DFT results

formula & space group & case & theory & result & observed \\
\hline
tetragonal BaO2 & I4/mmm & -0.8% biaxial strain in the (100) plane & DFT (r2SCAN) & computed energy band gap 2.63 eV & - \\
orthorhombic InB2N3 & Fmm2 & on the lattice of GaB2N3 & DFT-LDA & computed smallest valence-to-conduction band gap at the same k-point 3.148 eV & - \\
Ga4AlSb5 & I-4 & - & PET-MAD-S 1.6+D3(BJ) (machine-learned potential) & stiffness matrix element C44 37.10 GPa; isotropic Poisson ratio (VRH) 0.270; Vickers hardness predicted by an empirical model 4.236 GPa; v_L (polycrystal) 4.091 km s⁻¹; isotropic aggregate V_S 2.296 km s⁻¹; θ_D^el 248.9 K & - \\
BiIn2SbTe6 & - & sheet, -1% uniaxial strain along a shortest lattice vector & SCAN & E_vac − E_CBM 5.12 eV & - \\
rhombohedral WAl intermetallic & R-3m & on the lattice of TiAl & DFT (r2SCAN) & near-Fermi-level density of states (DOS, window half-width ≈ 0.2 eV) 0.535 states/eV per atom & - \\
tetragonal cadmium zinc selenide (CdZnSe2) & P-4m2 & - & DFT (r2SCAN) & isotropic aggregate V_S 1.968 km s⁻¹; θ_D^el 223.4 K & - \\
monoclinic tungsten molybdenum rhenium selenide (W2MoReSe8) & Pm & - & PBE+D3(BJ) & D_calc 8.754 g/cm³; average nearest-neighbor distance 2.531 Å; unit-cell edge length a 5.896 Å; lattice parameter b 3.252 Å; c lattice constant 12.74 Å; ∠(a, c) of the conventional cell 95.57 ° & - \\
tetragonal cesium rubidium hydride (CsRbH2) & P4/mmm & - & hybrid DFT (HSE06) & computed energy band gap 3.63 eV & - \\
monoclinic cadmium manganese zinc telluride (CdMn2ZnTe4) & Cm & - & DFT (PBEsol) & formation energy from the elements -0.13 eV atom⁻¹ & - \\
monoclinic Ga3AlP3As & Cm & +3% biaxial strain in the (010) plane & MACE-MPA-0 (machine-learned potential) & volume 22.4 Å3/atom & - \\
hexagonal magnesium sulfide (MgS) & P63mc & at 1.5 GPa & DFT (PBE) & volume 23.0 Å3/atom & MgS (Fm-3m) at ambient pressure: volume 17.61 Å³/atom (diffraction) \\
PdSe2 & Pa-3 & - & DFT (PBE) & volume 20.5 Å3/atom & PdSe2 (Pbca): volume 21.20 Å³/atom (diffraction) \\